Computed values

When B2 CoZr (Pm-3m) is calculated with HSE06+D3, the V/N is 16 Å^3/atom. In experiments on CoZr (Pm-3m), the volume is 16.09 Å³/atom (diffraction).

We ran AM05 on Ni (Fm-3m) and found that its magnetic moment is 0.6 μ_B/atom. Experiment gives it a saturation moment per atom of 0.61 μB (fcc).

When RhAs3 (Im-3) is calculated with BEEF-vdW, the formation energy is -0.4 eV/atom.

We ran revPBE on B20 CoSi and found that its formation energy is -0.6 eV/atom. Experiment gives it a formation enthalpy of -100 kJ/mol, or -0.52 eV/atom (298 K).

When C15 Al2Ca (Fd-3m) is calculated with vdW-DF3-opt2, the formation energy is -0.4 eV/atom. In the lab, Al2Ca (Fd-3m) shows a formation enthalpy of -100 kJ/mol.

When zinc-blende HgSe (F-43m) is calculated with HSEsol, the computed E_gap is 0.0 eV. Measurements on HgSe (F-43m) find a band gap of 0.0 eV (zero-gap material).

When geikielite (TiMgO3) (R-3) is calculated with B3LYP, the highest Γ phonon frequency (with NAC) is 817 cm^-1.

When monoclinic WO3 (P21/c) is calculated with PBE+U, the computed Eg (direct) is 1.68 eV. In the lab, WO3 (P21/c) shows a smallest direct gap of 3.5 eV (direct optical gap, photoelectrochemical).

When L21 GaTiNi2 is calculated with hybrid DFT (HSE06), the formation energy is -0.6 eV/atom. In the lab, GaTiNi2 (Fm-3m) shows a formation enthalpy of -170 kJ/mol (298 K, direct reaction calorimetry).

We ran r²SCAN+D3 on EuPO4 (P21/c) and found that its V/N is 12 Å^3/atom. Experiment gives EuPO4 (P21/c) a volume of 11.57 Å³/atom (diffraction).

When PbO (P4/nmm) is calculated with DFT (r2SCAN), the lattice constant a is 3.987 Å and the c-axis lattice parameter is 5.333 Å. In the lab, PbO (P4/nmm) shows a = 3.99 Å (red, tetragonal, X-ray diffraction).

When Si2ON2 (Cmc21) is calculated with optB88-vdW, the lattice constant a is 8.929 Å, the b-axis lattice constant is 5.508 Å and the c-axis lattice parameter is 4.878 Å. As measured, it has a = 8.872, b = 5.492, c = 4.849 Å (diffraction, on the paper's own axes).